DFT results

| compound | space group | case | theory | remark | result | expt. |
|---|---|---|---|---|---|---|
| Be2Ga5P5Se2 | Imm2, orthorhombic | - | hybrid DFT (HSE06) | - | net magnetization 0.00 μB/atom | - |
| CaPdF4 | I4/mcm, tetragonal | - | DFT (r2SCAN) | - | mass per unit volume 4.59 g/cc; energy relative to competing phases 8 meV atom⁻¹; E_coh 4.44 eV/atom | density = 4.58 g/cm³ (KBrF4 type, X-ray) |
| inverse spinel cadmium orthostannate | Imma, orthorhombic | - | DFT (r2SCAN) | - | calculated Eg 0.82 eV | - |
| SrCu2Ge2 | I4/mmm, tetragonal | (104) slab | DFT (r2SCAN) | - | E_surf 0.95 J m-2 | - |
| lutetium oxyselenide (Lu2O2Se) | P6_3/mmc, hexagonal | - | r²SCAN+rVV10 | - | mass per unit volume 9.55 g/cc; energy relative to competing phases -86 meV atom⁻¹; E_coh 6.92 eV/atom | - |
| Fe3Ir13 | Amm2 | - | DFT (r2SCAN) | - | shear elastic modulus 183 GPa; Young's modulus 461 GPa | - |
| Ra2MgH2S2 | I4/mmm, tetragonal | substitutional K on the Ra site | the study of a defect (r²SCAN, against HSE06's band edges) | - | dopant formation energy ΔEf at EF = E_VBM + Eg/2 1.40 eV | - |
| Sm4CdZnPd2O12 | P-1, triclinic | - | derived from HSE06, and from the study of doping limits (r²SCAN, against HSE06's band edges) | - | width of the Fermi-level window between the doping limits 0.60 eV | - |
| Cu8RuV7O32 | Cmm2, orthorhombic | - | r²SCAN+U+rVV10 | the magnetic order is undecided | maximum local magnetic moment 0.44 μ_B; magnetisation μ0M 0.07 T; min(E_non-FM) − EFM 0.0 meV per magnetic atom | - |
| NASICON-type sodium titanium phosphate | - | - | DFT (r2SCAN) | - | electron polaron level below the CBM 1.64 eV; electron self-trapping energy 0.74 eV | - |
| strontium orthoplumbate (Sr2PbO4) | Pbam, orthorhombic | - | DFT (r2SCAN) | - | volume per atom 15.7 Å3/atom | volume = 15.47 Å³/atom (diffraction) |
| Ba4SrNiBi2 | Pbam, orthorhombic | - | r²SCAN+rVV10 | - | volume per atom 39.3 Å3/atom | - |
| Sn3Ge3N8 | R-3m, rhombohedral | - | DFT (r2SCAN) | - | volume per atom 11.5 Å3/atom | - |
| Sc5Te4Se4 | P1, triclinic | (101) slab | r²SCAN+rVV10 | - | E_surf 0.60 J m-2 | - |
| Ta2Mo2O11 | C2/m, monoclinic | - | r²SCAN+rVV10 | - | bulk elastic modulus 89 GPa | - |
| RhSn10Ge4SbO32 | F222, orthorhombic | - | hybrid DFT (HSE06) | - | calculated Eg 1.55 eV | - |
| TiNbReHg | P4/nmm | - | DFT (r2SCAN) | - | bulk elastic modulus 143 GPa | - |
| Sr2Zn3In5 | Ibam, orthorhombic | (120) slab | DFT (r2SCAN) | - | WF 3.77 eV | - |
| CdSnF4 | C2/c, monoclinic | - | DFT-PBEsol | - | formation energy -2.18 eV/atom | - |
| TiNbTe4 | C2/m | - | r²SCAN+D4 | - | sliding energy barrier 2.40 meV/Å²; sliding energy barrier (higher value if there are two interlayer gaps) 2.40 meV/Å² | - |
| RbNbW2O9 | Cmm2, orthorhombic | (110) slab | DFT (r2SCAN) | - | E_surf 0.45 J m-2 | - |
| yttrium(III) sulfide (Y2S3) | Pnma, orthorhombic | - | r²SCAN+rVV10 | - | volume per atom 21.4 Å3/atom | Y2S3 (P21/m): volume = 23.57 Å³/atom (293 K, diffraction) |
| Ti13W4N19 | P-3m1, trigonal | - | DFT (r2SCAN) | - | formation energy -1.43 eV/atom | - |
| Te6S3O20 | Pm, monoclinic | - | hybrid DFT (HSE06) | - | calculated Eg 3.36 eV | - |